DFT results

Calculations on Sn4PbGeSi2 [Cm] (-1.5% biaxial strain in the (001) plane) with HSE yield a calculated E_gap of 0.00 eV. Calculations on Rb2SnF2Cl4 [C2/m] with WC yield a calculated E_gap of 3.49 eV. With OFR2, we obtain for BaScCu2Ge2 (barium scandium copper germanide) [P-3m1, no. 164] a calculated E_gap of 0.00 eV. Experimentally, unstrained WSe2 (2H, P63/mmc) has a band gap of 1.2 eV. With HSEsol, we obtain for 2H-WSe2 (+1% uniaxial strain along [11-20]) a calculated E_gap of 1.42 eV. As measured, TaPt (phase not stated) has a band gap of 0 eV (a metal, no gap). Calculations on TaPt intermetallic [P4/nmm, no. 129] with HSE12s yield a calculated E_gap of 0.00 eV. In experiments on IrZn2 (phase not stated), the band gap is 0 eV (a metal, no gap). With HSE, we obtain for IrZn2 [P-62m] a calculated E_gap of 0.00 eV. With HSE, we obtain for PdAuNiSn2 intermetallic [P3m1, no. 156] (+1% biaxial strain in the (10-10) plane, other dimensions held) a calculated E_gap of 0.00 eV. Calculations on CdMgS2 [P4/mmm] with DFT-LDA yield a calculated E_gap of 0.00 eV. With r²SCAN, we obtain for CaSrAgGa intermetallic [F-43m, no. 216] a calculated E_gap of 0.00 eV. With SOGGA11-X, we obtain for GaAlS3 (gallium aluminum sulfide) [Cc, no. 9] (+1.5% uniaxial strain along [001], other dimensions held) a calculated E_gap of 5.21 eV. Calculations on BeZnSe2 (beryllium zinc selenide) [P3m1, no. 156] (-4.5% uniaxial strain along [0001]) with RS-DDH yield a calculated E_gap of 3.64 eV. With PBEsol0, we obtain for LaScIn2O6 [R-3] a calculated E_gap of 5.03 eV.